| Formula | Symmetry | Case | Theory | Remark | Result | measured |
|---|---|---|---|---|---|---|
| TiTaMo2 | Imm2, orthorhombic | - | PBEsol | - | DOS within ~0.2 eV of EF 0.853 states/eV per atom; mean Fermi speed 4.351 10⁵ m/s | - |
| Li4NbO4 | I4/m, tetragonal | - | revTPSS | doubtful | DOS within ~0.2 eV of EF 0.028 states/eV per atom | - |
| TiS2 | P-3m1 | +3% biaxial strain in the (0001) plane, other dimensions held | PBEsol | doubtful | DOS within ~0.2 eV of EF 0.153 states/eV per atom | - |
| HfTiV2Si4 | Pm, monoclinic | - | PW91 | - | DOS within ~0.2 eV of EF 0.637 states/eV per atom | - |
| NbMoTe4 | - | ultrathin sheet, ε_biax = +0.5% in plane | PBE | - | DOS within ~0.2 eV of EF 0.376 states/eV per atom; strain energy per atom 0.581 meV/atom; mean normal membrane stress (tension positive) 0.507 N/m | - |
| NbWSSe3 | P3m1, trigonal | -3% isotropic strain within the (0001) plane | PBE | - | DOS within ~0.2 eV of EF 0.548 states/eV per atom | - |
| HfZrGe2 | Cmmm, orthorhombic | at a pressure of 5 GPa | r²SCAN | - | DOS within ~0.2 eV of EF 0.341 states/eV per atom; mean Fermi speed 5.181 10⁵ m/s | - |
| Si4GeC2Sn | Pm, monoclinic | - | PBEsol | - | DOS within ~0.2 eV of EF 0.262 states/eV per atom | - |
| ZrHfCN | Cm, monoclinic | - | PBEsol | - | DOS within ~0.2 eV of EF 0.231 states/eV per atom | - |
| PdSb | F-43m, cubic | - | PBE | - | DOS within ~0.2 eV of EF 0.737 states/eV per atom | - |
| Ti2IrPtSi4 | Pm, monoclinic | - | PBE | - | DOS within ~0.2 eV of EF 0.431 states/eV per atom | - |
| β-SrSi2 | I41/amd, tetragonal | -3% isotropic strain within the (110) plane | RPBE | - | DOS within ~0.2 eV of EF 0.314 states/eV per atom; strain energy per atom 17.39 meV/atom; average of the two in-plane principal stresses (tension taken as positive) -4.131 GPa | - |
| PtTa4C4Sn | P3m1, trigonal | - | PBE | - | DOS within ~0.2 eV of EF 0.589 states/eV per atom | - |
| MoReTe4 | P-6m2, hexagonal | - | LDA | - | DOS within ~0.2 eV of EF 0.664 states/eV per atom; spin polarization near the Fermi level 6.60 %; max. atomic spin moment ms 0.171 μB | - |
| AgCu4Al5 | C2/m | +2.4% uniaxial strain along [010] | PBEsol | - | DOS within ~0.2 eV of EF 0.214 states/eV per atom | - |
| HfZrNb2N4 | P2/m, monoclinic | +1.6% isotropic strain within the (001) plane | PBEsol | - | DOS within ~0.2 eV of EF 0.354 states/eV per atom; strain energy per atom 7.786 meV/atom; average of the two in-plane principal stresses (tension taken as positive) 7.363 GPa | - |
| BeReN2 | P63/mmc, hexagonal | - | PBEsol | - | DOS within ~0.2 eV of EF 0.507 states/eV per atom | - |
| LaPdSn | F-43m, cubic | - | r²SCAN | - | DOS within ~0.2 eV of EF 1.698 states/eV per atom; mean Fermi speed 1.948 10⁵ m/s | - |
| fcc Co | - | - | r²SCAN | - | DOS within ~0.2 eV of EF 0.654 states/eV per atom; mean Fermi speed 5.520 10⁵ m/s; spin polarization near the Fermi level -61.83 %; max. atomic spin moment ms 1.980 μB | Co (cubic close-packed (fcc), nanocrystalline, Fm-3m): ordered moment = 1.8 μB (film, 21.6 nm, for Co, 300 K, SQUID magnetometry) |
| Ba3Al3SiGe2 | R32, rhombohedral | ε_biax = +4.5% in the (0001) plane, all other strains zero | SCAN | - | DOS within ~0.2 eV of EF 0.542 states/eV per atom | - |
| Y2NiAlO6 | R-3 | +1% biaxial strain in the (0001) plane | PBEsol | - | DOS within ~0.2 eV of EF 0.342 states/eV per atom; spin polarization near the Fermi level 100 %; max. atomic spin moment ms 0.746 μB; strain energy per atom 2.448 meV/atom; average of the two in-plane principal stresses (tension taken as positive) 4.085 GPa | - |
| TaNb3C4 | Pmmm, orthorhombic | +1.5% [001] uniaxial strain | r²SCAN | - | DOS within ~0.2 eV of EF 0.333 states/eV per atom; strain energy per atom 3.630 meV/atom; uniaxial stress (tension positive) 6.718 GPa | - |
| TiWC2 | P4/mmm, tetragonal | - | revPBE | - | DOS within ~0.2 eV of EF 0.385 states/eV per atom; mean Fermi speed 6.887 10⁵ m/s; shear modulus (VRH average) 215.1 GPa; E_Hill 523.5 GPa; C11 576.4 GPa; C12 218.8 GPa | - |
| Hf4ZrC5 | I4/mmm, tetragonal | -0.75% isotropic strain within the (001) plane | LDA (VWN) | - | DOS within ~0.2 eV of EF 0.140 states/eV per atom | - |